crystal & symmetry & system & theory & remark & calculated bandgap energy [eV] & measured \\
\hline
Lu2Y2GaN5 & R-3m & - & AM05 & - & 0.28 & - \\
Zr-V-W compound ZrV$_{5}$W$_{2}$ & I4/mmm & - & PBEsol & - & 0.00 & - \\
Y-Co-In-Ga compound Y$_{4}$Co$_{4}$InGa & C2/m & - & HSE06 & doubtful: it relaxed to a cell whose proportions differ from the given one's by over 8% & 0.00 & - \\
TaWMo4 & Cmmm & - & HSE12s & - & 0.00 & - \\
In$_{2}$Sb$_{2}$S$_{3}$Se$_{3}$ & R3m & (0001)-plane biaxial strain: -2% & HSE06+D3(BJ) & - & 1.17 & - \\
Al$_{3}$B$_{2}$As$_{5}$ & R3m & (10-10)-plane biaxial strain: -2.4% & LAK & - & 0.77 & - \\
Ti3ZnB4 & Pmmm, orthorhombic & - & HSE06 & - & 0.00 & - \\
KAg2SbSe4 & I-42m & +1% biaxial strain in the (100) plane, other dimensions held & LDA & - & 0.00 & - \\
AgAuIn2Se4 & I-4 & - & HSE06 & - & 0.41 & - \\
beta-platinic oxide & - & - & SG4 & - & 0.59 & PtO2 (P-3m1): band gap = 1.3 eV (film, optical) \\
HfRb$_{2}$F$_{4}$Cl$_{2}$ & C2/m & - & HSE06 & - & 7.32 & - \\
Mo-Pt-Au compound MoPt$_{2}$Au$_{2}$ & P-3m1 & uniaxially strained by -1% along [1-100] & r²SCAN & - & 0.00 & - \\
Zn$_{4}$MgSe$_{3}$Te$_{2}$ & Cm & - & HSE06 & - & 2.21 & - \\
B2PAs & P-4m2 & -3.6% uniaxial strain along [100], other dimensions held & DSH & - & 1.40 & - \\
Cs4BaSr3Bi4 & I-42m & - & HSE06 & - & 1.18 & - \\
potassium tin hydride (K$_{2}$SnH$_{6}$) & Fm-3m & - & MGGAC & - & 2.36 & - \\
MgCaSrPAs & Cmc2$_{1}$ & - & PBE0 & - & 2.49 & - \\
Zr-Rh compound ZrRh$_{2}$ & P6$_{3}$/mmc & - & HSE06 & - & 0.00 & - \\
wurtzite magnesium telluride & P6$_{3}$mc & (0001)-plane biaxial strain: -1.5% & HSE06 & - & 3.32 & unstrained MgTe (β, wurtzite, P63mc): band gap = 3.49 eV (direct) \\
BeZnS2 & Cm & - & GLLB-SC & - & 5.01 & - \\
Ti$_{6}$SiSn$_{2}$ & P-62m & - & HSE12s & - & 0.00 & - \\
Sc$_{2}$TeSe & P-6m2 & uniaxially strained by +3% along [0001] & HSEsol & - & 0.00 & - \\
In5GaAs6 & C222 & - & PBE0 & - & 1.00 & - \\
Sr2Fe2OS2Cl2 & I4/mmm & - & HSE06 & doubtful & 1.83 & - \\